Pb2SSe [Pmm2] by r2SCAN → calculated widest gap in the density of states around EF 0.491 eV, calculated ε(lowest unoccupied) − ε(highest occupied) 0.491 eV [measured: PbS0.5Se0.5 (alloy, Fm-3m): band gap = 0.33 eV (300 K)]
2H-Si0.5Ge0.5 by rSCAN → calculated widest gap in the density of states around EF 0.684 eV, calculated ε(lowest unoccupied) − ε(highest occupied) 0.684 eV [measured: Si0.5Ge0.5 (alloy, amorphous): optical gap = 1.43 eV (film, hydrogenated a-Si,Ge:H, about 50 at.% Ge, magnetron sputtered, Tauc plot)]
Ga4Se3S [P3m1], Sb substituting for Se (site 1 of 3), under +2% of biaxial strain in the (0001) plane, 1 in 12 by LDA (remark: doubtful) → calculated widest gap in the density of states around EF 0.347 eV
trigonal Ga6P2As3Sb [No. 156] by PBEsol0 (remark: doubtful) → calculated widest gap in the density of states around EF 0.710 eV, calculated ε(lowest unoccupied) − ε(highest occupied) 0.710 eV
orthorhombic ordered Sn0.5Si0.5O2 [No. 65], biaxially strained by +2% in the (001) plane (tetragonal {001}) by HSE06@PBE → calculated widest gap in the density of states around EF 3.711 eV, calculated ε(lowest unoccupied) − ε(highest occupied) 3.711 eV
monoclinic Zr2Sn2S7Se [No. 8] by HSE06@PBE → calculated widest gap in the density of states around EF 1.103 eV, calculated ε(lowest unoccupied) − ε(highest occupied) 1.103 eV
Hf2S3Se [P3m1], neutral S-on-Se antisite, 24-atom cell by HSE06@PBE → calculated widest gap in the density of states around EF 1.522 eV, calculated ε(lowest unoccupied) − ε(highest occupied) 1.522 eV
monoclinic In2GeSiO7 [No. 8], neutral missing O atom (VO) (site 4 of 5), 33-site supercell by HSE06@PBE → calculated widest gap in the density of states around EF 2.418 eV, calculated ε(lowest unoccupied) − ε(highest occupied) 2.418 eV
beta′-molybdenum trioxide, N-on-O substitution (NO) (site 6 of 6), substitution level 1/24 by LDA (remark: doubtful) → calculated widest gap in the density of states around EF 0.735 eV [measured: undoped MoO3 (Pnma): band gap = 2.9 eV (direct)]
trigonal Al3PAs2 [No. 156], neutral antisite As on the P sublattice (AsP), 24-site supercell by PBE → calculated widest gap in the density of states around EF 1.339 eV, calculated ε(lowest unoccupied) − ε(highest occupied) 1.339 eV
monoclinic W3S5Se [No. 8], Mo-on-W substitution (MoW) (next to 5 S and 1 Se), substitution level 1/9 by HSE06@PBE → calculated widest gap in the density of states around EF 1.327 eV, calculated ε(lowest unoccupied) − ε(highest occupied) 1.327 eV
palmierite-type Sr3P2O8 by LAK → calculated widest gap in the density of states around EF 6.603 eV, calculated ε(lowest unoccupied) − ε(highest occupied) 6.603 eV
NiAs-type magnesium sulfide, Mn-on-Mg substitution (MnMg), substitution level 1/18 by PBE → calculated widest gap in the density of states around EF 1.453 eV, calculated ε(lowest unoccupied) − ε(highest occupied) 1.453 eV
LiSr2CoN2 [P42/mnm], Na substituting for Li, 1 in 4 by PBE → calculated widest gap in the density of states around EF 0.395 eV, calculated ε(lowest unoccupied) − ε(highest occupied) 0.395 eV
trigonal InGaPAs [No. 156] by HSEsol → calculated widest gap in the density of states around EF 0.712 eV, calculated ε(lowest unoccupied) − ε(highest occupied) 0.712 eV
orthorhombic carbon [No. 69], neutral C interstitial (C_i), 24-site supercell by rev-vdW-DF2 (remark: doubtful: the moment doesn't fit the electron count, so bands are partly filled on this k-mesh) → calculated widest gap in the density of states around EF 0.239 eV, calculated ε(lowest unoccupied) − ε(highest occupied) 0.000 eV [measured: undoped C (diamond, Fd-3m): band gap = 5.47 eV]